| Compound | Symmetry | Functional | Atomic volume [A^3/atom] | experiment |
|---|---|---|---|---|
| MgZnGeSiAs4 | I-4 | HSE06 | 23.1 | - |
| Fe3In4 | C2/m | PBEsol | 17.0 | - |
| SrCaScCuO6 | F-43m | r2SCAN | 11.8 | - |
| Mg2SSe | I-42d | PBEsol | 24.3 | - |
| TaRh2Ni | I4/mmm | AM05 | 13.6 | - |
| Cr2RhN | R3m | MACE-MPA-0 (machine-learned potential) | 10.5 | - |
| CaAgGe2 | Pnma | r2SCAN | 21.3 | - |
| CaIn2Ir4Sn4 | I-42m | PBEsol | 21.2 | - |
| CsK3Au4 | Im-3m | AM05 | 31.6 | - |
| Ge2Si7C3 | Cm | GFN1-xTB (tight binding) | 16.5 | - |
| BaMg | P4/mmm | LDA | 37.0 | - |
| Rh2Ag2Cu10TaAl | Fmm2 | PBEsol | 13.0 | - |
| CoPt3Ni3 | R3m | EAM (force field) | 12.6 | - |
| Y2VIr3 | R-3m | PET-OMAD-S (machine-learned potential) | 17.3 | - |
| β-Nb2C | - | PET-MAD-S 1.6 (machine-learned potential) | 14.1 | - |
| Nb2S | P4/nmm | rVV10 | 17.9 | - |
| CdS | P42/mnm | Stillinger-Weber (force field) | 27.3 | CdS (F-43m): volume = 24.81 Å³/atom (diffraction) |
| Y4P3Bi | Pm-3m | PET-OMat-S (machine-learned potential) | 25.1 | - |
| HfZr3Ni6 | Cm | r²SCAN+rVV10 | 14.9 | - |
| Cs2ThI4Br2 | I4/mmm | r2SCAN | 47.0 | - |
| Cs2KNaAu2As2 | Pm | r2SCAN | 33.4 | - |
| Ba2Pb2Ta3NbO12 | I4mm | r2SCAN | 13.6 | - |
| BiSb3As4Se4 | Cm | rev-vdW-DF2 | 27.0 | - |
| GaAl3P2As2 | Amm2 | PET-OMat-S (machine-learned potential) | 22.2 | - |
| BeCdSSe | P3m1 | HSE06 | 21.0 | - |
| CoSbO4 | C2/c | r2SCAN | 12.2 | - |
| Ti3MoGa2 | P4/mmm | PBEsol | 15.4 | - |
| OsRuRh8 | P2/m | r2SCAN | 13.7 | - |
| Na2BeGeCl6 | R3 | HSE06 | 26.4 | - |
| MgScIrNi | F-43m | r²SCAN+rVV10 | 15.1 | - |
| YBiO2Se | Cmcm | HSE06 | 17.9 | - |
| SrMgAu2Zn2 | P-3m1 | PBEsol | 20.6 | - |